Calculated properties

Ca4SnSiO4 (Pmn21) by HSE06 hybrid DFT → calculated min. direct gap 2.03 eV, calculated E_g (with SOC) 1.79 eV
Ba2CaRuO6 (Fm-3m) by r2SCAN meta-GGA → density ρ 5.85 g/cm^3, decomposition energy (negative if stable) -15 meV per atom, E_coh per atom 5.38 eV atom⁻¹, DOS(E_F) 0.60 per eV per atom
Mg3In4N6 (P-3m1) by r2SCAN meta-GGA → magnetization M 0.00 Bohr magnetons per atom
Ta6Co8Be15 (Fm-3m) by r2SCAN meta-GGA → E_form -0.29 eV atom⁻¹
LuNiB4 (Pbam) by r2SCAN meta-GGA → average volume per atom 9.2 Å³ per atom
Cd2Sn7Te10 (R3m), (0001) surface by r2SCAN meta-GGA → surface formation energy 0.06 J/m^2
Ti2InB2 (P-6m2) by r2SCAN meta-GGA → average volume per atom 12.9 Å³ per atom
Nb3Fe3Al2 (R-3m) by r2SCAN meta-GGA → rigidity modulus 86 GPa, Young's modulus of elasticity 220 GPa
La4RhSn4 (C2/m) by r2SCAN meta-GGA → average volume per atom 29.5 Å³ per atom
NiRu3 (P63/mmc), (10-10) surface, spin-paired calculation by r2SCAN meta-GGA → surface formation energy 2.81 J/m^2
LiCa2Os3 (P63/mmc) by r2SCAN meta-GGA → calculated band-gap energy 0.00 eV
Hg2CdZnS4 (P2) by HSEsol → average volume per atom 23.4 Å³ per atom
alpha-Al2O3 (R-3c) by HSE06 hybrid DFT → K_HSE06 258 GPa, shear modulus (HSE06) 164 GPa, Young's modulus calculated with HSE06 406 GPa; vs experiment: bulk modulus = 253 GPa (corundum, adiabatic), shear modulus = 152 GPa (corundum, ceramic, 99.5% purity), Young's modulus = 380 GPa (α)
KCuPtS3 (C2/m) by HSE06 hybrid DFT → calculated min. direct gap 2.12 eV, calculated E_g (with SOC) 1.79 eV
KCu3S2 (Fd-3m) by HSE06 hybrid DFT → calculated band-gap energy 2.60 eV; vs experiment: KCu3S2 (C2/m): band gap = 1.46 eV (powder, UV-vis absorption)
Zn2Be8PoTe9 (P1) by r²SCAN+rVV10 → density ρ 5.46 g/cm^3, decomposition energy (negative if stable) 17 meV per atom, E_coh per atom 3.40 eV atom⁻¹